| formula | space group | system | method | remark | result | expt. |
|---|---|---|---|---|---|---|
| zero-dimensional perovskite Cs4PbBr6 | R-3c | - | PET-OMAD-S (machine-learned potential) | - | cell volume per atom 41.5 Å^3/atom | volume = 42.74 Å³/atom (293 K, diffraction) |
| B2 TiFe | - | - | DFT-PBEsol | - | formation energy per atom -0.48 eV atom⁻¹ | formation enthalpy = -45 kJ/mol (at 298 K, by solution calorimetry) |
| VMo$_2$GeSi$_5$ | Cm | - | DFT (LDA) | - | calculated energy gap 0.00 eV | - |
| half-Heusler yttrium platinum bismuthide | - | -1% uniaxial strain along [111] | DFT-PBE | - | frequency of the lowest Γ-point optical mode (negative values denote imaginary frequencies) 107.9 cm⁻¹ | - |
| CaCrMoO6 | P312 | - | DFT (LDA) | - | net magnetic moment μ 0.22 μ_B/atom | - |
| Co3Sn2S2 | R-3m | spins alternating (0001) planes | DFT-PBE | - | calculated energy gap 0.00 eV | Co3Sn2S2 (R-3m): band gap = 0 eV (metallic, no gap) |
| Ba$_2$BiTaO$_6$ | Fm-3m | - | DFT (LDA) | - | formation energy per atom -2.85 eV atom⁻¹ | - |
| cadmium sulfide | P6$_3$mc | at 1.5 GPa | PBE0@PBE | - | calculated minimum direct band gap 2.681 eV | CdS (sphalerite, F-43m) at ambient pressure: band gap = 2.42 eV (298 K) |
| AsVSe$_2$Te$_2$ | P2/m | - | PBE+D3(BJ) | - | cell volume per atom 23.5 Å^3/atom | - |
| ordered CuCd$_{0.5}$Zn$_{0.5}$O$_2$ | P4/mmm | - | WC | doubtful: it includes the strain energy of another functional's geometry | formation energy per atom -0.71 eV atom⁻¹ | - |
| PtInGa | F-43m | - | DFT-PBEsol | - | c$_{44}$ 24.62 GPa; Poisson's ratio (Voigt–Reuss–Hill average) 0.405; polycrystalline P-wave velocity 3.692 km/s; transverse acoustic velocity v$_T$ in polycrystalline form 1.476 km/s; θ$_D$^el 184.7 K | - |
| HfZr$_2$NbSi$_4$ | Pmmm | - | DFT-PBE | - | DOS within ~0.2 eV of E$_F$ 0.490 states/eV per atom | - |
| ordered InSe$_{0.75}$S$_{0.25}$ | P3m1 | - | GW (G0W0 from PBE) | - | calculated energy gap 0.92 eV | - |
| HfZr$_5$N$_6$ | C2/m | +0.75% biaxial strain in the (010) plane | DFT-r2SCAN | - | unit-cell parameter a 16.95 Å; b-axis length 3.215 Å; lattice parameter c 5.649 Å; volumetric mass density 8.224 g/cm^3; avg. NN distance r$_{NN}$ 2.273 Å; shortest Hf–neighbor distance in the first coordination shell 2.248 Å | - |
| ScInN2 | R-3m | +0.75% uniaxial strain along [0001] | GW (G0W0 from PBE) | - | calculated energy gap 2.58 eV | - |
| W3Ta3Co7 | R3m | - | DFT-PBEsol | - | volumetric mass density 15.07 g/cm^3; avg. NN distance r$_{NN}$ 2.479 Å; unit-cell parameter a 4.748 Å; lattice parameter c 25.51 Å; average distance from the Ta site to its first coordination shell 2.815 Å | - |
| SnSi5 | Cmc21 | - | GFN1-xTB (tight binding) | - | arithmetic mean of the Voigt and Reuss shear moduli 29.28 GPa; Young's modulus (Voigt–Reuss–Hill average) 77.38 GPa; Poisson's ratio (Voigt–Reuss–Hill average) 0.321; theoretical Vickers hardness (H$_v$, empirical model) 4.421 GPa; polycrystalline P-wave velocity 6.207 km/s; transverse acoustic velocity v$_T$ in polycrystalline form 3.184 km/s | - |
| SiO2 | Ima2 | +1.5% biaxial strain in the (001) plane, other dimensions held | Tersoff (force field) | - | strain energy 4.155 meV atom⁻¹; direction-averaged in-plane stress σ$_{ip}$ (positive for tension) 2.322 GPa | - |
| CuIn$_2$Te$_4$ | I-4 | - | MACE-MPA-0 (machine-learned potential) | - | c$_{44}$ 12.66 GPa; Poisson's ratio (Voigt–Reuss–Hill average) 0.306; polycrystalline P-wave velocity 2.487 km/s; transverse acoustic velocity v$_T$ in polycrystalline form 1.315 km/s; θ$_D$^el 135.3 K | - |
| hcp titanium | - | at 2 GPa | DFT-PBEsol | doubtful: it includes the strain energy of another functional's geometry | ΔH relative to P6/mmm 17.02 meV atom⁻¹ | - |
| Na$_2$MgSe$_2$ | Ibam | - | DFT (LDA) | - | formation energy per atom -1.09 eV atom⁻¹ | - |
| KNi2Se2 | I4/mmm | +1.6% biaxial strain in the (001) plane | DFT-PBEsol | - | cell volume per atom 19.4 Å^3/atom | unstrained KNi2Se2 (I4/mmm): volume = 20.49 Å³/atom (diffraction) |
| PbFCl | P6$_3$/mmc | +1% uniaxial strain along [0001] | DFT-PBEsol | doubtful | conduction-band effective mass 0.58 mₑ | - |
| ordered CdS$_{0.5}$Se$_{0.5}$ | R-3m | - | rev-vdW-DF2 | doubtful | DOS within ~0.2 eV of E$_F$ 0.127 states/eV per atom | - |
| InGa$_4$AlN$_6$ | P3m1 | - | DFT-PBEsol | - | conduction-band effective mass 0.16 mₑ | - |
| NbSi2 | P6/mmm | - | MACE-MPA-0 (machine-learned potential) | - | energy per atom referenced to the P6422 structure 510.9 meV atom⁻¹ | - |
| AuZr$_2$ | I4/mmm | - | DFT (LDA) | - | cell volume per atom 20.0 Å^3/atom | volume = 20.52 Å³/atom (diffraction) |
| ordered CdS$_{0.75}$Se$_{0.25}$ | P3m1 | - | LDA+U | - | calculated energy gap 0.63 eV | - |
| In8P7As | Fmm2 | - | PET-OMAD-S (machine-learned potential) | - | bulk elastic modulus 63 GPa | - |
| ZrTi3NbN5 | I4mm | -1.2% biaxial strain in the (001) plane | LAK | - | DOS within ~0.2 eV of E$_F$ 0.351 states/eV per atom | - |
| zinc metasilicate | Ibam | +1% biaxial strain in the (100) plane | DFT-PBEsol | - | longest Si–neighbour distance in the first coordination sphere 1.639 Å; (100) out-of-plane strain -1.678 % | - |
| InGaAlP$_3$ | Imm2 | - | DFT-PBEsol | - | calculated energy gap 1.42 eV | - |